1. NaCoO2 in P4/nmm, #129: PBEsol+DMFT (remark: not the ground state) maximum long-time d-shell magnetic moment in the paramagnetic phase 3.631 μB, largest instantaneous d-shell magnetic moment 3.672 μB
2. ZnCd3P8 in P1: LDA (remark: doubtful: it includes the strain energy of another functional's geometry) enthalpy of formation -0.13 eV atom⁻¹
3. BaCaAu2Ag2 in P-3m1, at 2 GPa: GGA-PBEsol density of states within about 0.2 eV of the Fermi energy 0.300 states/eV per atom
4. TaPt2S3Se3 in P3m1, #156, -2.4% [1-100] uniaxial strain: rVV10 wavenumber of the lowest-lying optical phonon at the Brillouin zone centre (negative if imaginary) 21.26 cm^-1
5. MgWO4 in I41/a, #88: GGA-PBEsol conduction-band effective mass 1.55 m_e
6. YTiPt4Al2 in P-6m2, on the lattice of YScPt4Al2: GGA-PBEsol room-temperature resistivity 33.6 μΩ-cm
7. Ba3Al2MoO9 in P-3m1, #164: rMS-RPBEl volume 12.6 Å3/atom
8. ZrPtS2Se2 in C2/m: r²SCAN+rVV10 (remark: without LO-TO splitting) highest Γ-point phonon frequency 322 cm^-1
9. BeZnSe2 in Pmc21, #26: PET-OMAD-S+D3(BJ) (machine-learned potential) volume 18.9 Å3/atom
10. LaLuO3 in Pnma: ωB97X theoretical band-gap energy 11.41 eV [experiment: optical gap = 5.6 eV (perovskite)]
11. InAl3N2As2 in P3m1, #156, under +1.2% shear between [1-100] and [11-20]: r²SCAN (remark: without LO-TO splitting) highest Γ-point phonon frequency 688 cm^-1
12. GePb2Te3 in P-3m1, #164, at a pressure of 6 GPa: PET-OMAD-S (machine-learned potential) (remark: without LO-TO splitting) highest Γ-point phonon frequency 163 cm^-1
13. V4SnN2O in P-6m2, #187: GGA-PBEsol wavenumber of the lowest-lying optical phonon at the Brillouin zone centre (negative if imaginary) 80.40 cm^-1
14. PbHfO3 in R3m, #160: HSE06 theoretical Eg^dir 4.157 eV [experiment: PbHfO3 (perovskite, Pbam): band gap = 3.4 eV (optical measurement)]
15. ordered Hf0.75Ti0.25O2 in Immm, #71: optB88-vdW volume 12.0 Å3/atom
16. Bi3SbIn4O12 in Pm, #6: r²SCAN conduction-band effective mass 0.66 m_e
17. HfNiAg in I4mm, #107: GGA-PBEsol density of states within about 0.2 eV of the Fermi energy 0.373 states/eV per atom, average Fermi velocity 5.014 10⁵ m/s, isotropic shear modulus μ (Hill approximation) 58.36 GPa, Young's modulus E in the Hill approximation 155.2 GPa, stiffness matrix element C11 199.9 GPa, stiffness matrix element C12 145.7 GPa
18. Au4InPd7 in P-43m: rSCAN (remark: doubtful: the cell and its end members may not have kept one structure) AuIn2–AuPd2 mixing energy (Fm-3m endmembers as reference) -121.5 meV atom⁻¹
19. In2ZrF6 in C2/m: r²SCAN+SOC conduction-band effective mass 2.11 m_e
20. KNa2Au3SbP in R3m, #160, -0.8% (0001) biaxial strain: r²SCAN+rVV10 theoretical Eg^dir 0.400 eV
21. AgGaI4 in I-4, #82: M06-SX theoretical band-gap energy 3.67 eV
22. AgAlSiO4 in I-4, #82: SCAN volume 13.4 Å3/atom
23. Pd2AuIn4 in C2/m, #12, under +4.5% shear between [010] and [001]: LDA density of states within about 0.2 eV of the Fermi energy 0.400 states/eV per atom
24. InGaTeS2 in Cmc21, #36: BEEF-vdW enthalpy of formation -0.55 eV atom⁻¹
25. paramontroseite VO2 in Pnma, #62: LDA total magnetic moment per atom 0.33 μ_B/atom
26. IrNiSi in P42/mmc, #131: HSE06 (remark: without LO-TO splitting) highest Γ-point phonon frequency 446 cm^-1
27. Al2Si2O7 in C2/m, #12: r²SCAN+D3(BJ)-ATM ε(0) 14.7
28. HfMoC2 in R3m, #160: HSE12s theoretical band-gap energy 0.00 eV
29. LaYRu2Co2B4 in C222, #21, +1.5% axial strain along [100] at fixed cross-section: GGA-PBEsol (remark: without LO-TO splitting) highest Γ-point phonon frequency 716 cm^-1
30. AlRuGa in Cmcm, #63: MACE-MPA-0 (machine-learned potential) isotropic shear modulus μ (Hill approximation) 92.43 GPa, Young's modulus E in the Hill approximation 232.4 GPa, Voigt-Reuss-Hill Poisson ratio ν_VRH 0.257, polycrystalline P-wave velocity 6.033 km/s, isotropic aggregate VS 3.450 km/s, Debye temperature ΘD from the average sound velocity 472.4 K
31. RuPtGaAl in F-43m, #216: LDA density of states within about 0.2 eV of the Fermi energy 0.364 states/eV per atom, average Fermi velocity 4.368 10⁵ m/s, Drude plasma energy ħω_p averaged over directions 4.696 eV, direction-averaged ρλ 16.30 10⁻¹⁶ Ω m²
32. CaTlSCl in R3m, #160: r²SCAN+rVV10 enthalpy of formation -1.86 eV atom⁻¹